Q: What does PET-OMat-S (machine-learned potential) give for orthorhombic CaFeGe2 in Cmcm, no. 63 (remark: doubtful: it relaxed to a cell whose proportions differ from the given one's by over 8%)?
A: The lowest optical phonon at the zone centre (negative if imaginary) is -143.3 cm⁻¹.

Q: What does HSE06+D3(BJ) give for triclinic H3Se2 in P1, no. 1?
A: The energy of formation is 0.0 eV per atom.

Task: estimate the MACE-MPA-0 (machine-learned potential) result for orthorhombic BeAg2GeSe4 in Ama2, no. 40.
Answer: volume 24 Å³ per atom

Task: estimate the r²SCAN result for orthorhombic Ta5Fe in Cmmm, no. 65 (no spin).
Answer: lattice constant a 4.640 Å, lattice constant b 13.48 Å, lattice constant c 3.210 Å, density 15.89 g/cm³ and mean distance to the nearest neighbour 2.711 Å

Q: What does AM05 give for monoclinic InGa2AlP2N2 in P2, no. 3 (+2% uniaxial strain along [010])?
A: The density of states within about 0.2 eV of the Fermi level is 0.086 states/eV per atom.

Task: estimate the PET-OMat-S (machine-learned potential) result for monoclinic Ba2WAuO6 in C2/m, no. 12.
Answer: volume 16 Å³ per atom

Task: estimate the TASK result for NiCr2S4 in C2/m.
Answer: computed band gap 0.0 eV

Q: What does HSE06+D3(BJ) give for monoclinic GeH3BCl5NSi in P2_1/m, no. 11 (remark: doubtful: it includes the strain energy of another functional's geometry)?
A: The energy of formation is -0.8 eV per atom.

Q: What does WC give for trigonal Ta4Nb5 in P-3m1, no. 164?
A: The density of states within about 0.2 eV of the Fermi level is 1.381 states/eV per atom.

Task: estimate the GGA-PBEsol result for orthorhombic HfTiV2Si4 in Pmmm, no. 47.
Answer: density of states within about 0.2 eV of the Fermi level 0.654 states/eV per atom

Task: estimate the r2SCAN+D3(BJ) result for triclinic C16H22O8 in P-1, no. 2.
Answer: hole mass (harmonic mean over directions) 2.882 m_e

Q: What does GGA-PBEsol give for monoclinic CuInW2O8 in C2/c, no. 15 (remark: doubtful)?
A: The mean electron mass is 1.36 electron masses.

Task: estimate the HSE result for Pd7Cd in Fm-3m.
Answer: energy of formation -0.2 eV per atom

Experimentally, unstrained C28H14Cl2N4 (P-1) has a volume of 11.19 Å³/atom (274 K, diffraction).
Q: What does rVV10 give for triclinic C28H14Cl2N4 in P-1, no. 2 (+0.75% biaxial strain in the (001) plane)?
A: The volume is 11 Å³ per atom.

Q: What does r2SCAN+rVV10 give for orthorhombic CoPtAgCu in Pmm2, no. 25?
A: The computed band gap is 0.0 eV.

Q: What does DFT-LDA give for orthorhombic Pb3Zn2S2Te3 in Imm2, no. 44?
A: The energy of formation is -0.3 eV per atom.

Task: estimate the PET-OMat-S (machine-learned potential) result for orthorhombic CeFeGe2 in Cmcm, no. 63.
Answer: volume 19 Å³ per atom

Q: What does r²SCAN give for tetragonal CaAuZn2Ga in I4mm, no. 107?
A: The bulk modulus is 73 GPa.

Task: estimate the TPSS result for Ti4PdPtNi2Si4 in Pm.
Answer: computed band gap 0.6 eV

Task: estimate the SCAN+rVV10 result for orthorhombic Nb8Rh in Fmmm, no. 69.
Answer: density of states within about 0.2 eV of the Fermi level 0.852 states/eV per atom

Q: What does MACE-MPA-0 (machine-learned potential) give for V3Ni4 in I4/mmm?
A: The elastic constant C44 is 93.02 GPa and the Poisson's ratio (Hill average) is 0.407.

Task: estimate the r²SCAN result for rhombohedral Y2ScNi9 in R-3m, no. 166.
Answer: net moment 0.2 μB per atom

Task: estimate the r²SCAN result for InNbO4 in P2/c (+1% biaxial strain in the (001) plane).
Answer: hole mass (harmonic mean over directions) 1.989 m_e, energy relative to the unstrained cell 1.947 meV/atom and mean in-plane stress, positive in tension 2.777 GPa

Q: What does GGA-PBEsol give for monoclinic Hf2Ag2ZnF14 in C2/m, no. 12 (at 2.5 GPa) (remark: doubtful)?
A: The hole mass (harmonic mean over directions) is 1.921 m_e.

Task: estimate the GGA-PBEsol result for rhombohedral In3Ga4P6As in R3m, no. 160 (+3% biaxial strain in the (0001) plane).
Answer: hole mass (harmonic mean over directions) 0.351 m_e, energy relative to the unstrained cell 18.31 meV/atom and mean in-plane stress, positive in tension 4.184 GPa

Task: estimate the QSGW result for tetragonal K2MgCl2I2 in I4/mmm, no. 139.
Answer: computed band gap 6.9 eV

Q: What does MACE-MPA-0 (machine-learned potential) give for rhombohedral SrSnTi2O6 in R3, no. 146 (remark: doubtful: it relaxed to a cell whose proportions differ from the given one's by over 8%)?
A: The bulk modulus is 57 GPa.

Q: What does HSE give for trigonal GeSb4S7 in P-3m1, no. 164 (+1.5% biaxial strain in the (0001) plane) (remark: doubtful)?
A: The hole mass (harmonic mean over directions) is 0.403 m_e.

Task: estimate the SevenNet-0 (machine-learned potential) result for triclinic C14H14I2N2OZn in P-1, no. 2 (remark: doubtful: it includes the strain energy of another functional's geometry).
Answer: energy of formation -0.2 eV per atom

Q: What does r²SCAN give for cubic WCo12 in Im-3, no. 204?
A: The net moment is 1.5 μB per atom.

Task: estimate the PET-OMat-S (machine-learned potential) result for tetragonal IrRhGe4 in P4/mmm, no. 123.
Answer: lowest optical phonon at the zone centre (negative if imaginary) 87.53 cm⁻¹

Q: What does r2SCAN+rVV10 give for Sn2ZrS4Te2 in P-3m1 (at 4 GPa)?
A: The lattice constant a is 3.720 Å, the lattice constant c is 17.71 Å, the density is 5.572 g/cm³, the mean distance to the nearest neighbour is 2.643 Å, the shortest distance from S to its first shell of neighbours is 2.573 Å and the longest distance from S to its first shell of neighbours is 2.583 Å.